r²SCAN+U gives cubic FeYBa₂O₆ (Fm3̄m) a mean atomic volume of 13.8 Å^3/atom.
DFT-r2SCAN gives monoclinic Ta₁₂O₂₉ (C2/m) a mean atomic volume of 13.9 Å^3/atom.
r²SCAN+rVV10 gives orthorhombic MgSr₂P₂ (Cmc2₁) a mean atomic volume of 26.6 Å^3/atom.
DFT-r2SCAN predicts that perite (BiPbO₂Cl) has a mean atomic volume of 19.7 Å^3/atom. Measurements on it find a volume of 19.49 Å³/atom (diffraction).
DFT-r2SCAN predicts that triclinic Na₂Zn(SeO₄)₂·2H₂O (P1̄) has a mean atomic volume of 10.8 Å^3/atom. When it is measured, the volume is 10.91 Å³/atom (diffraction).
r²SCAN+rVV10 gives monoclinic silver chromium thiophosphate (P2/c) a mean atomic volume of 20.3 Å^3/atom. In the lab, it shows a volume of 20.25 Å³/atom (293 K, diffraction).
r²SCAN+rVV10 predicts that W3MoSe4S4 (P-6m2) has a mean atomic volume of 19.3 Å^3/atom.
r²SCAN+rVV10 predicts that monoclinic FeKSe₂ (C2/c) has a mean atomic volume of 27.0 Å^3/atom.
DFT-r2SCAN predicts that 6H-perovskite MgBa₃Sb₂O₉ has a mean atomic volume of 14.3 Å^3/atom. In the lab, MgBa3Sb2O9 (P63/mmc) shows a volume of 14.21 Å³/atom (diffraction).
DFT-r2SCAN gives HfSnF6 (Fm-3m) a mean atomic volume of 21.3 Å^3/atom.
r²SCAN+rVV10 predicts that trigonal GeAs₄Se₇ (P3̄m1) has a mean atomic volume of 22.9 Å^3/atom.
r²SCAN+rVV10 predicts that triclinic CsGeTaS₅ (P1̄) has a mean atomic volume of 25.9 Å^3/atom.